{"compound": "Hf₃SiO₈", "space_group": "Cmmm, No. 65", "system": "ordered variant in Pmmm", "method": "SevenNet-0 (machine-learned potential)", "ΔHf [eV atom⁻¹]": -3.2}
{"compound": "24R-zinc monosulfide", "space_group": "R3m, No. 160", "system": "uniaxial strain ε = +2% along [0001]", "method": "DFT-PBEsol", "hole effective mass (harmonic mean over directions) [mₑ]": 0.406, "strain energy [meV atom⁻¹]": 2.718, "longitudinal stress in uniaxial tension (+) or compression (−) [GPa]": 2.436, "experimental value": "unstrained ZnS (phase not stated): hole mass 0.59 m_e"}
{"compound": "lithium orthotitanate", "space_group": "Cmcm, No. 63", "system": "uniaxially strained by +1% along [001], zero transverse strain", "method": "HSE03", "calculated Eg [eV]": 6.0}
{"compound": "cobaltous chloride", "system": "ultrathin sheet, uniaxial Δa/a0 = +1.5%, with a the shortest lattice vector", "method": "SevenNet-0 (machine-learned potential)", "strain energy [meV atom⁻¹]": 0.906, "uniaxial stress (tension positive) [N/m]": 0.535}
{"compound": "ordered InP₀.₂₅Sb₀.₇₅", "space_group": "Cm, No. 8", "method": "PET-MAD-S 1.6 (machine-learned potential)", "remark": "without LO-TO splitting", "highest optical phonon frequency at Γ [cm⁻¹]": 293}
{"compound": "monoclinic dirubidium molybdate", "system": "uniaxial strain ε = +1.5% along [100]", "method": "PET-OMAD-S (machine-learned potential)", "strain energy [meV atom⁻¹]": 0.478, "longitudinal stress in uniaxial tension (+) or compression (−) [GPa]": 0.501}
{"compound": "KInSe₂", "space_group": "I-42d, No. 122", "system": "+1% biaxial strain parallel to (001)", "method": "PBEsol+D3(BJ)", "me* [mₑ]": 0.26}
{"compound": "cubic KSF", "space_group": "Fm-3m, No. 225", "system": "+2% biaxial strain parallel to (001)", "method": "PET-OMat-S (machine-learned potential)", "atomic volume [A^3/atom]": 16, "experimental value": "unstrained K2SiF6 (Fm-3m): volume 14.99 Å³/atom (diffraction)"}
{"compound": "Ge2SbScTe5", "space_group": "P3m1", "method": "GLLB-SC", "me* [mₑ]": 0.58}
{"compound": "rock-salt tantalum(IV) carbide", "space_group": "Fm-3m, No. 225", "method": "DFT-r2SCAN", "remark": "without LO-TO splitting", "highest optical phonon frequency at Γ [cm⁻¹]": 541}
{"compound": "germanium(II) telluride", "system": "ultrathin sheet", "method": "DFT-PBEsol", "calculated Eg [eV]": 0.6}
{"compound": "SnSc₂Se₄", "system": "ultrathin sheet", "method": "DFT-PBEsol", "remark": "doubtful", "conduction band minimum below the vacuum level [eV]": 5.0}
{"compound": "HAsTe₃", "space_group": "R-3, No. 148", "method": "DFT (LDA)", "mean density of states in a window of roughly ±0.2 eV centred on EF [states/eV per atom]": 0.492}
{"compound": "zinc telluride", "space_group": "P6₃mc, No. 186", "system": "-2% biaxial strain parallel to (0001)", "method": "DFT-PBEsol", "atomic volume [A^3/atom]": 27, "experimental value": "unstrained ZnTe (F-43m): volume 28.22 Å³/atom (diffraction)"}
{"compound": "PSe", "space_group": "P-3m1, No. 164", "system": "uniaxially strained by +2.25% along [11-20], zero transverse strain", "method": "DFT (LDA)", "strain energy [meV atom⁻¹]": 4.543, "longitudinal stress in uniaxial tension (+) or compression (−) [GPa]": 3.311}
{"compound": "cupric selenide", "space_group": "P4/nmm, No. 129", "system": "+1.6% biaxial strain parallel to (001)", "method": "PBE+D3(BJ)", "atomic volume [A^3/atom]": 18, "experimental value": "unstrained CuSe (P63/mmc): volume 19.31 Å³/atom (diffraction)"}
{"compound": "ordered Hf₀.₇₅Zr₀.₂₅O₂", "space_group": "I-42m, No. 121", "method": "revPBE", "atomic volume [A^3/atom]": 12}
{"compound": "WSnSe₄", "space_group": "P3m1, No. 156", "method": "optB88-vdW", "ΔHf [eV atom⁻¹]": -0.2}
{"compound": "diniobium pentoxide", "space_group": "Pmmn, No. 59", "system": "+2.25% biaxial (010) strain at constant perpendicular cell length", "method": "DFT-r2SCAN", "me* [mₑ]": 0.80, "experimental value": "Nb2O5 (α): electron mass 4 m_e (oxygen-deficient, n-type, Seebeck effect)"}
{"compound": "ordered AlP₀.₅As₀.₅", "space_group": "R3m, No. 160", "method": "rSCAN", "ΔHf [eV atom⁻¹]": -0.7}
{"compound": "hafnium(III) nitride", "space_group": "P6₃/mmc, No. 194", "system": "uniaxial strain ε = +3.6% along [0001]", "method": "DFT-PBE", "mean density of states in a window of roughly ±0.2 eV centred on EF [states/eV per atom]": 0.300, "strain energy [meV atom⁻¹]": 22.88, "longitudinal stress in uniaxial tension (+) or compression (−) [GPa]": 16.74}
{"compound": "Ba2HfPbO6", "space_group": "P4/mmm", "system": "+2.4% uniaxial strain along [001], other dimensions held", "method": "r2SCAN+SOC", "strain energy [meV atom⁻¹]": 6.916, "longitudinal stress in uniaxial tension (+) or compression (−) [GPa]": 5.850}
{"compound": "HfCoNiSi₂", "space_group": "I-4m2, No. 119", "system": "uniaxial strain ε = +1% along [110]", "method": "PET-OMat-S (machine-learned potential)", "atomic volume [A^3/atom]": 14}
{"compound": "HfSSe", "space_group": "C2/m, No. 12", "system": "[010]–[001] shear strain: +0.75%", "method": "optB88-vdW", "hole effective mass (harmonic mean over directions) [mₑ]": 0.329, "strain energy [meV atom⁻¹]": 0.231, "shear stress τ [GPa]": 0.415}